{"compound": "cubic perovskite magnesium titanium trioxide", "method": "DFT (PBEsol)", "bulk modulus [GPa]": 193, "measured": "MgTiO3 (R-3): bulk modulus = 161 GPa (single crystal, high-pressure single-crystal X-ray diffraction)"}
{"compound": "bcc elemental thallium", "method": "r2SCAN+rVV10", "bulk modulus [GPa]": 36, "measured": "Tl (P63/mmc): bulk modulus = 36.6 GPa (piston-cylinder compression)"}
{"compound": "Ag2Ga3", "space_group": "P-3m1", "method": "MACE-MPA-0 (machine-learned potential)", "bulk modulus [GPa]": 58}
{"compound": "Y4GaAlSb6", "space_group": "Pm", "method": "PET-OMat-S (machine-learned potential)", "bulk modulus [GPa]": 25}
{"compound": "BaSrH4", "space_group": "P4/mmm", "method": "DFT (PBEsol)", "bulk modulus [GPa]": 34}
{"compound": "RuRhNi", "space_group": "I4mm", "method": "PET-OMat-S (machine-learned potential)", "bulk modulus [GPa]": 241}
{"compound": "BaAl2", "space_group": "P4/nmm", "method": "DFT (r2SCAN)", "bulk modulus [GPa]": 26}
{"compound": "Rb2ThF6", "space_group": "P-62m", "system": "on the lattice of K2ThF6", "method": "DFT (PBEsol)", "bulk modulus [GPa]": 71}
{"compound": "HfTiNbN3", "space_group": "P3m1", "method": "PET-MAD-S 1.6 (machine-learned potential)", "bulk modulus [GPa]": 229}
{"compound": "CdCu3S4", "space_group": "P3m1", "method": "SevenNet-0 (machine-learned potential)", "bulk modulus [GPa]": 73}
{"compound": "CaPbC2O6", "space_group": "R-3", "method": "DFT (PBEsol)", "bulk modulus [GPa]": 75}
{"compound": "ordered InAs0.5Sb0.5", "space_group": "P-4m2", "method": "PET-OMat-S (machine-learned potential)", "bulk modulus [GPa]": 44}
{"compound": "InGa2Sb3", "space_group": "P3m1", "method": "PET-OMAD-S (machine-learned potential)", "bulk modulus [GPa]": 45}
{"compound": "omega-titanium", "method": "DFT (PBE)", "bulk modulus [GPa]": 118, "measured": "bulk modulus = 107 GPa (equation of state from high pressure-temperature diffraction)"}
{"compound": "KAlF4 (potassium aluminium tetrafluoride)", "space_group": "I-4m2", "method": "PET-MAD-S 1.6 (machine-learned potential)", "bulk modulus [GPa]": 27}
{"compound": "Fe2PdNi", "space_group": "Pmm2", "method": "EAM (force field)", "bulk modulus [GPa]": 144}
{"compound": "Ni (nickel)", "method": "SCAN", "bulk modulus [GPa]": 253, "measured": "bulk modulus = 187.6 GPa (0 K)"}
{"compound": "RuRhAl2", "space_group": "P4/mmm", "method": "PET-OMat-S (machine-learned potential)", "bulk modulus [GPa]": 195}
{"compound": "Ba2CaTi3O9", "space_group": "Amm2", "method": "rigid-ion Morse (force field)", "remark": "doubtful", "bulk modulus [GPa]": 166}
{"compound": "CoPt2Ni", "space_group": "Pmmm", "method": "SevenNet-l3i5 (machine-learned potential)", "bulk modulus [GPa]": 220}
{"compound": "TiNbAlC", "space_group": "P-6m2", "method": "PET-MAD-S 1.6 (machine-learned potential)", "bulk modulus [GPa]": 155, "measured": "TiNbAlC (alloy, P63/mmc): bulk modulus = 183 GPa (synchrotron XRD in diamond anvil cell)"}
{"compound": "CSi11", "space_group": "P3m1", "method": "DFT (PBEsol)", "bulk modulus [GPa]": 99}
{"compound": "ordered Mg0.5Zn0.5S0.5Se0.5", "space_group": "R3m", "method": "DFT (PBEsol)", "bulk modulus [GPa]": 79}
{"compound": "LuScTa2O8", "space_group": "P2", "method": "DFT (PBEsol)", "bulk modulus [GPa]": 163}